DFT-HSE06 gives θ-Al2Cu (I4/mcm) (-1.5% uniaxial strain along [100]) a volume of 15 Å³/atom. In experiments on unstrained Al2Cu (I4/mcm), the volume is 14.96 Å³/atom (diffraction). DFT-PBEsol gives Na4AlGaF10 (C2/m) (+1.8% shear strain between [100] and [010]) an onset of strong absorption (10 per μm) of 6.787 eV, a reflectance at 589 nm of 2.566 %, a refractive index at 589 nm of 1.381, an extinction coefficient at 589 nm of 0.000, a refractive index at 193 nm of 1.593 and an extinction coefficient at 193 nm of 0.079. SCAN+rVV10 gives GaZr6N (R-3) (fixed Ti6GaN cell) a density of states within about 0.2 eV of the Fermi level of 0.733 states/eV per atom. DFT-HSE06 predicts that WTl6O12 (R-3) has a formation energy of -0.9 eV/atom. TASK predicts that Sc2AgLiSe4 (I-4) has a computed smallest direct gap of 3.100 eV. WC predicts that Zn2Cu2Mg3P4 (P-3m1) has a density of states within about 0.4 eV of the Fermi level of 0.068 states/eV per atom. B3PW91 gives BiSb3P4Te4 (P1) a computed smallest direct gap of 1.242 eV. DFT-r2SCAN gives NbTe2 (P6_3/mmc) (+2% (0001) biaxial strain, out-of-plane dimension fixed) a density of states within about 0.4 eV of the Fermi level of 0.667 states/eV per atom. DFT-HSE06 predicts that hexagonal ZnTe (P6_3mc) (-1% uniaxial deformation along [11-20]) has a mean transverse strain of 0.275 %. BEEF-vdW predicts that Mn3Pd4In (I4/mmm) (remark: not the ground state; doubtful: it relaxed to a cell whose proportions differ from the given one's by over 8%) has a density of states within about 0.2 eV of the Fermi level of 0.459 states/eV per atom, a spin polarisation near the Fermi level of -26.69 % and a largest spin moment on one atom of 4.078 μB. DFT (LDA) predicts that PuSe2 (P4/nmm) has a density of states within about 0.2 eV of the Fermi level of 2.278 states/eV per atom, a spin polarisation near the Fermi level of 93.12 % and a largest spin moment on one atom of 4.832 μB. DFT (LDA) gives NiKO6I (P312) (remark: doubtful) a hole mass (harmonic mean over directions) of 4.025 m_e. DFT-HSE06 predicts that zinc-blende GaSb (F-43m) (-2.4% biaxial strain in the (001) plane, other dimensions held) has a computed band gap of 1.0 eV. Experimentally, unstrained GaSb (zincblende, F-43m) has a band gap of 0.75 eV (300 K). MACE-MPA-0 (machine-learned potential) predicts that FeMn2Ba3O9 (P3m1) ((0001)-plane biaxial strain: +0.75%) (remark: doubtful) has an energy relative to the unstrained cell of 1.146 meV/atom and a mean in-plane stress, positive in tension of 1.851 GPa. WC predicts that Bi2CuNaO2Se2 (P-4m2) (remark: doubtful: it includes the strain energy of another functional's geometry) has a formation energy of -0.8 eV/atom. OFR2 predicts that BiAlBa2O6 (Fm-3m) has a volume of 13 Å³/atom. MACE-MPA-0 (machine-learned potential) gives Al11Cr4 (P-1) (uniaxially strained by +3.6% along [100], zero transverse strain) an energy relative to the unstrained cell of 11.10 meV/atom and a uniaxial stress, positive in tension of 6.442 GPa. TM gives Ba2MgAgAl4 (C2/m) (+0.8% uniaxial strain along [010]) a density of states within about 0.2 eV of the Fermi level of 0.698 states/eV per atom. HISS predicts that NbGe2 (I4/mmm) ((001)-plane biaxial strain: +1.5%) has a computed band gap of 0.0 eV. Experiment gives unstrained NbGe2 (phase not stated) a band gap of 0 eV (metallic, no gap). DFT-r2SCAN predicts that Fe2La3O7 (I4/mmm) has a density of 6.802 g/cm³, a mean distance to the nearest neighbour of 2.136 Å, a lattice constant a of 3.892 Å, a lattice constant c of 20.64 Å and a mean distance from the Fe site to its 6 nearest neighbours of 2.009 Å. DFT-PBEsol predicts that Mg5Eu (F-43m) has a net magnetic moment of 1.2 μB/atom. DFT-r2SCAN predicts that Mn7Fe2 (P-62m) has a density of 8.851 g/cm³, a mean distance to the nearest neighbour of 2.349 Å, a lattice constant a of 6.654 Å, a lattice constant c of 2.428 Å and a mean distance from the Mn site to its first shell of neighbours of 2.463 Å. DFT-HSE06 predicts that SnBa5S6 (C2/m) ((100)-plane biaxial strain: +1.5%) has a lattice constant a of 7.651 Å, a lattice constant b of 13.61 Å, a lattice constant c of 7.849 Å, a density of 4.315 g/cm³, a mean distance to the nearest neighbour of 3.120 Å and a shortest distance from Ba to its first shell of neighbours of 3.157 Å. DFT-HSE06 predicts that La3Zn2N3P2 (I4/mmm) has a computed band gap of 0.0 eV.